{"formula": "Al2CrGe", "sg": "I4/mmm", "xc": "BEEF-vdW", "formation energy per atom [eV atom⁻¹]": 0.00}
{"formula": "Fe2PtPdNi2", "sg": "P4/mmm", "xc": "rev-vdW-DF2", "atomic volume [A^3/atom]": 12.6}
{"formula": "C6Si5Zr", "sg": "P-4m2", "xc": "r2SCAN", "harmonic average of the effective mass of holes over crystal directions [m_0]": 0.616}
{"formula": "Ba2InIrO6", "sg": "C2/m", "xc": "MACE-MPA-0 (machine-learned potential)", "formation energy per atom [eV atom⁻¹]": -1.94}
{"formula": "BFe3", "sg": "Pnma", "xc": "MACE-MPA-0 (machine-learned potential)", "atomic volume [A^3/atom]": 9.8}
{"formula": "Hf2Si4TaV", "sg": "Pmmm", "case": "P = 6 GPa", "xc": "PET-MAD-S 1.6 (machine-learned potential)", "atomic volume [A^3/atom]": 15.2}
{"formula": "F2H2Sn", "sg": "C2/c", "case": "P = 1 GPa", "xc": "HSE06+D3", "remark": "doubtful: it relaxed to a cell whose proportions differ from the given one's by over 8%", "average electron effective mass [m_0]": 0.86}
{"formula": "O10Sn3Sr4", "sg": "I4/mmm", "case": "under biaxial strain of +2.4% in the (100) plane, other dimensions fixed", "xc": "MN15-L", "calculated direct band gap [eV]": 3.049}
{"formula": "LaO6RuSr2", "sg": "P-1", "case": "constrained to the Ba2LaRuO6 lattice", "xc": "r2SCAN", "net spin moment [μB/atom]": 0.30}
{"formula": "Hf2ZrSn2Se10", "sg": "P-3m1", "case": "-2% biaxial strain in the (0001) plane", "xc": "HSE06+D3", "(0001) out-of-plane strain [%]": 0.973}
{"formula": "Cd3SSeTe", "sg": "Imm2", "xc": "PBEsol", "DOS within ~0.2 eV of EF [states/eV per atom]": 0.164}
{"formula": "RuYZn4", "sg": "F-43m", "xc": "rVV10", "bulk modulus B [GPa]": 109}
{"formula": "As3LiO8", "sg": "C2/m", "xc": "HSE03", "calculated direct band gap [eV]": 2.890}
{"formula": "CoNb4PtW2", "sg": "R-3m", "xc": "PBEsol", "min. optical phonon freq. at Γ (imag. as negative) [cm^-1]": 82.06}
{"formula": "VWZn", "sg": "P3m1", "case": "+1% biaxial strain in the (11-20) plane", "xc": "BEEF-vdW", "atomic volume [A^3/atom]": 14.9}
{"formula": "Ag5Co", "sg": "P4/mmm", "xc": "EAM (force field)", "atomic volume [A^3/atom]": 16.2}
{"formula": "Hf4SnS9Te", "sg": "P3m1", "xc": "r2SCAN+D3(BJ)", "remark": "doubtful: it includes the strain energy of another functional's geometry", "formation energy per atom [eV atom⁻¹]": -1.53}
{"formula": "Ba3SSe2", "sg": "Immm", "case": "+4.5% shear strain between [001] and [100]", "xc": "r2SCAN", "remark": "doubtful", "average electron effective mass [m_0]": 0.43}
{"formula": "AgCd2Cu3Si2Te8", "sg": "C2", "xc": "HSE06", "formation energy per atom [eV atom⁻¹]": -0.30}
{"formula": "AsCu3", "sg": "Pm-3m", "xc": "r2SCAN", "atomic volume [A^3/atom]": 23.2, "measured": "AsCu3 (P-3c1): volume 13.48 Å³/atom (diffraction)"}
{"formula": "Cr3Cu7", "sg": "C2/m", "xc": "PBEsol", "remark": "not the ground state", "net spin moment [μB/atom]": 0.37}
{"formula": "CSr3", "sg": "Cmme", "case": "P = 2 GPa", "xc": "LDA", "calculated energy band gap [eV]": 0.00}
{"formula": "Cu4PdSn", "sg": "F-43m", "xc": "rMS-RPBEl", "remark": "doubtful: it includes the strain energy of another functional's geometry", "formation energy per atom [eV atom⁻¹]": -0.09}
{"formula": "AlCuRu", "sg": "Imma", "case": "-0.5% strain applied along the [001] axis", "xc": "r2SCAN", "net spin moment [μB/atom]": 0.31}
{"formula": "Cl6K2NaY", "sg": "R-3", "case": "under biaxial strain of +3% in the (0001) plane, other dimensions fixed", "xc": "r2SCAN", "onset of the high-absorption region (α ≥ 10/μm) [eV]": 5.960, "optical reflectance for 589 nm light [%]": 6.179, "refractive index at 589 nm": 1.662, "Im(ñ) at 589 nm": 0.000, "refractive index at 193 nm": 2.085, "Im(ñ) at 193 nm": 0.953}
{"formula": "F4MnNa2", "sg": "Fmmm", "xc": "MACE-MPA-0+D3(BJ) (machine-learned potential)", "highest zone-center phonon frequency of the computed cell [cm^-1]": 518.1}
{"formula": "Ag2HgSe3SiTe", "sg": "Cm", "case": "-0.75% (010) biaxial strain", "xc": "LDA", "DOS within ~0.2 eV of EF [states/eV per atom]": 0.054}
{"formula": "AlAs6In6P", "sg": "R3m", "case": "-2% (0001) biaxial strain", "xc": "HSE06", "length of lattice vector a [Å]": 4.164, "c-axis lattice parameter [Å]": 73.71, "calculated density [g/cm³]": 5.383, "avg. NN distance rNN [Å]": 2.550, "shortest As–neighbor distance in the first coordination shell [Å]": 2.517, "d_max from As to its first coordination shell [Å]": 2.644}
{"formula": "AlAu10InMn2", "sg": "I4/mmm", "case": "moments aligned ferromagnetically", "xc": "BEEF-vdW", "remark": "doubtful: it relaxed to a cell whose proportions differ from the given one's by over 8%", "calculated energy band gap [eV]": 0.00}
{"formula": "GeLu", "sg": "Cmcm", "case": "constrained to the YGe lattice", "xc": "HSE06", "bulk modulus B [GPa]": 66}
{"formula": "AlAu2CuTe4", "sg": "Aem2", "xc": "PET-OMat-S (machine-learned potential)", "shear sound speed (polycrystalline) [km/s]": 1.233, "Debye temperature from elastic wave velocities [K]": 134.9}
{"formula": "AuCuPd6", "sg": "P2/m", "case": "constrained to the Ni6CuAu lattice", "xc": "r2SCAN", "calculated energy band gap [eV]": 0.00}